Calculated properties

Q: What does DFT-LDA give for the (11-20) surface of Co3PtPd (R3m) (6.6 Å film)?
A: The total magnetic moment per atom is 1.22 μB per atom.

Task: estimate the DFT (PBEsol) result for an Al<sub>5</sub>Ni<sub>2</sub>RuTi<sub>2</sub>(1 1 0) slab (P4/mmm, No. 123) (4.1 Å slab).
Answer: total magnetic moment per atom 0.16 μB per atom

Task: estimate the HISS result for the (100) surface of Ni5Ge (C2/m) (14.7 Å film) (remark: doubtful: the run may have ended in a false, metastable or unconverged electronic or spin state).
Answer: total magnetic moment per atom 0.54 μB per atom

Task: estimate the DFT (r2SCAN) result for a trivanadium tetrasulfide(1 1 0) slab (C2/m, No. 12) (15.3 Å slab) (remark: not the ground state; doubtful).
Answer: total magnetic moment per atom 0.43 μB per atom

Q: What does DFT (PBEsol) give for a GaNiF<sub>6</sub>(10-10) slab (R-3, No. 148) (4.2 Å slab)?
A: The total magnetic moment per atom is 0.29 μB per atom.

Task: estimate the hybrid DFT (HSE06) result for Ni<sub>7</sub>Fe<sub>2</sub> (P-31m, No. 162) (remark: doubtful: the cells may be in different spin or electronic states, so their differences needn't come from the stated change).
Answer: total magnetic moment per atom 1.39 μB per atom

Q: What does DFT (r2SCAN) give for a Hf<sub>3</sub>Co<sub>2</sub>Ge<sub>4</sub>(0 1 0) slab (C2/m, No. 12) (6.0 Å slab)?
A: The total magnetic moment per atom is 0.29 μB per atom.

Q: What does DFT (PBEsol) give for a triuranium octoxide(1 0 0) slab (Cmmm, No. 65) (6.9 Å slab)?
A: The total magnetic moment per atom is 0.18 μB per atom.

Q: What does hybrid DFT (HSE06) give for FeZrSb (P6<sub>3</sub>mc, No. 186)?
A: The total magnetic moment per atom is 0.65 μB per atom.

Task: estimate the DFT (PBEsol) result for a CuNi<sub>3</sub>(0 1 0) slab (C2/m, No. 12) (7.4 Å slab).
Answer: total magnetic moment per atom 0.44 μB per atom

Q: What does DFT (r2SCAN) give for a Pt<sub>2</sub>MnTa(1 0 0) slab (I4/mmm, No. 139) (3.9 Å slab)?
A: The total magnetic moment per atom is 1.12 μB per atom.

Q: What does hybrid DFT (HSE06) give for Fe<sub>5</sub>SbAs<sub>3</sub> (Imm2, No. 44)?
A: The total magnetic moment per atom is 1.47 μB per atom.

Q: What does r²SCAN+SOC give for Al<sub>4</sub>CuZnO<sub>8</sub> (F-43m, No. 216)?
A: The total magnetic moment per atom is 0.07 μB per atom.

Task: estimate the DFT (PBEsol) result for a CaBe2Ge2-type Co<sub>2</sub>ThP<sub>2</sub>(1 0 0) slab (4.0 Å slab).
Answer: total magnetic moment per atom 0.00 μB per atom

Q: What does DFT (PBEsol) give for a RhMnHf<sub>2</sub>(1 1 0) slab (Fm-3m, No. 225) (4.5 Å slab)?
A: The total magnetic moment per atom is 0.39 μB per atom.

Task: estimate the vdW-DF result for a FeNbGe(0 0 1) slab (Pnma, No. 62) (10.5 Å slab).
Answer: total magnetic moment per atom 0.75 μB per atom

Q: What does TASK give for NdH2O2Cl (P21/m, #11)?
A: The total magnetic moment per atom is 0.50 μB per atom.

Q: What does DFT (r2SCAN) give for Mo6MnFeAl4C4 (Cm)?
A: The total magnetic moment per atom is 0.18 μB per atom.

Task: estimate the DFT (r2SCAN) result for MnCu3Fe2Ge6 (C2/m).
Answer: total magnetic moment per atom 0.50 μB per atom

Task: estimate the HISS result for GdNi4In (F-43m).
Answer: total magnetic moment per atom 1.51 μB per atom
Measurements on it find a saturation moment per atom of 1.15 μB (powder, 2 K, SQUID magnetometry).

Q: What does DFT (r2SCAN) give for Mn2FeGa (F-43m)?
A: The total magnetic moment per atom is 1.75 μB per atom.
As measured, Mn2FeGa (tetragonal Heusler (D0_22-type), I4/mmm) has a saturation moment per atom of 0.1775 μB (5 K, magnetometry).

Task: estimate the hybrid DFT (HSE06) result for a Ga<sub>2</sub>Rh<sub>3</sub>Mn(11-20) slab (P-3m1, No. 164) (8.5 Å slab).
Answer: total magnetic moment per atom 0.83 μB per atom

Task: estimate the hybrid DFT (HSE06) result for Ru4FeIr4 (I4/mmm).
Answer: total magnetic moment per atom 0.15 μB per atom

Task: estimate the DFT-LDA result for the (0 0 1) face of potassium hexabromoiridate(IV) (C2/m, No. 12) (5.9 Å slab).
Answer: total magnetic moment per atom 0.10 μB per atom